DFT results

* ordered Ge₀.₃₇₅Si₀.₆₂₅ (Cmm2): GFN1-xTB (tight binding) (remark: without LO-TO splitting) highest zone-center phonon 435 cm-1
* barium strontium titanium oxide (BaSrTi₂O₆) (Cm), (001) plane strained biaxially by +2%, remaining dimensions unchanged: rigid-ion Morse (force field) (remark: doubtful; without LO-TO splitting) highest zone-center phonon 680 cm-1
* Ti₂Mo₉Cu intermetallic (C2/m): EAM (force field) (remark: without LO-TO splitting) highest zone-center phonon 309 cm-1
* HfSeTe, free-standing 2D crystal, biaxially strained in plane by +2.4%: PBE (remark: without LO-TO splitting) highest zone-center phonon 193 cm-1
* ordered Ge₀.₆₂₅Si₀.₃₇₅ (P3m1), (0001)-plane biaxial strain: +1.5%: PET-MAD-S 1.6 (machine-learned potential) (remark: without LO-TO splitting) highest zone-center phonon 398 cm-1
* NbGa₂ intermetallic (P6/mmm): optB86b-vdW (remark: without LO-TO splitting) highest zone-center phonon 213 cm-1
* SnSeTe (P6₃mc): rev-vdW-DF2 (remark: without LO-TO splitting) highest zone-center phonon 150 cm-1
* wurtzite CdSe, uniaxial strain ∥ [0001]: +0.5%: PBE (remark: without LO-TO splitting) highest zone-center phonon 173 cm-1
* Ca₃SiSe (Imma), (001)-plane biaxial strain: -1%: r²SCAN (remark: without LO-TO splitting) highest zone-center phonon 288 cm-1
* C, free-standing 2D crystal: PBE+D3(BJ) (remark: without LO-TO splitting) highest zone-center phonon 1569 cm-1
* iron manganese nickel boride (Fe₂MnNiB₂) (Fmm2): PET-OMat-S (machine-learned potential) (remark: without LO-TO splitting) highest zone-center phonon 532 cm-1
* trigonal Te (P3121), +1% biaxial strain in the (0001) plane: LDA (remark: without LO-TO splitting) highest zone-center phonon 126 cm-1 [measured: unstrained Te (hexagonal (trigonal) tellurium, P3121): highest zone-centre phonon 141.1 cm⁻¹ (Raman)]
* rhenium silver chloride (ReAg₂Cl₆) (R3̄): r2SCAN+rVV10 (remark: not the ground state; without LO-TO splitting) highest zone-center phonon 350 cm-1
* ScCuOSe (Pmm2): r²SCAN (remark: without LO-TO splitting) highest zone-center phonon 437 cm-1
* PbZr3O4F6 (Fm-3m): r²SCAN (remark: without LO-TO splitting) highest zone-center phonon 664 cm-1
* In₈Te₂Se₅S (P3m1): PET-MAD-S 1.6+D3(BJ) (machine-learned potential) (remark: without LO-TO splitting) highest zone-center phonon 256 cm-1
* D022 TaAl₃: PBE (remark: without LO-TO splitting) highest zone-center phonon 349 cm-1
* aluminum nitride (AlN), (101̄0) plane strained biaxially by -2.4%, remaining dimensions unchanged: r2SCAN+D3(BJ) (remark: without LO-TO splitting) highest zone-center phonon 788 cm-1 [measured: AlN (F-43m): highest zone-centre phonon 646 cm⁻¹ (film, infrared spectroscopic ellipsometry)]
* TiSi (Cmmm), +2.4% biaxial strain in the (100) plane, other dimensions held: PBEsol (remark: without LO-TO splitting) highest zone-center phonon 329 cm-1
* fluorite-type Al₂Cu, (001)-plane biaxial strain: -2%: LDA (remark: without LO-TO splitting) highest zone-center phonon 324 cm-1
* InGaPAs (P3m1), (0001)-plane biaxial strain: -1.2%: PBEsol (remark: without LO-TO splitting) highest zone-center phonon 321 cm-1
* rock salt ZrN (Fm3̄m), (001)-plane biaxial strain: +1.5%: vdW-DF2 (remark: without LO-TO splitting) highest zone-center phonon 441 cm-1
* ZnIn2S4, sheet: PET-MAD-S 1.6 (machine-learned potential) (remark: without LO-TO splitting) highest zone-center phonon 386 cm-1
* CuInPI (I2₁2₁2₁): PET-OMat-S (machine-learned potential) (remark: without LO-TO splitting) highest zone-center phonon 348 cm-1
* GaP (I4mm), at 1.5 GPa: rVV10 (remark: without LO-TO splitting) highest zone-center phonon 305 cm-1 [measured: GaP (F-43m) at ambient pressure: highest zone-centre phonon 364.2 cm⁻¹ (far-infrared ellipsometry)]
* tetradymite-type Sb2SeTe2 (R-3m): PET-OMAD-S+D3(BJ) (machine-learned potential) (remark: without LO-TO splitting) highest zone-center phonon 176 cm-1 [measured: highest zone-centre phonon 168 cm⁻¹ (rhombohedral tetradymite-type, 300 K, polarised micro-Raman)]
* Sc3InN4 (C2/m): PBEsol (remark: without LO-TO splitting) highest zone-center phonon 607 cm-1
* CsCl-type AuZn: r²SCAN (remark: without LO-TO splitting) highest zone-center phonon 137 cm-1
* ScCoBC (P4mm): MACE-MPA-0 (machine-learned potential) (remark: without LO-TO splitting) highest zone-center phonon 1124 cm-1
* scandium yttrium nitride (ScYN₂) (P3m1): PBEsol (remark: without LO-TO splitting) highest zone-center phonon 547 cm-1
* bismuth gallium oxide (BiGaO₃) (R3̄c): SevenNet-0 (machine-learned potential) (remark: without LO-TO splitting) highest zone-center phonon 651 cm-1
* LaYRu4P4 (C2/m): MACE-MPA-0 (machine-learned potential) (remark: without LO-TO splitting) highest zone-center phonon 331 cm-1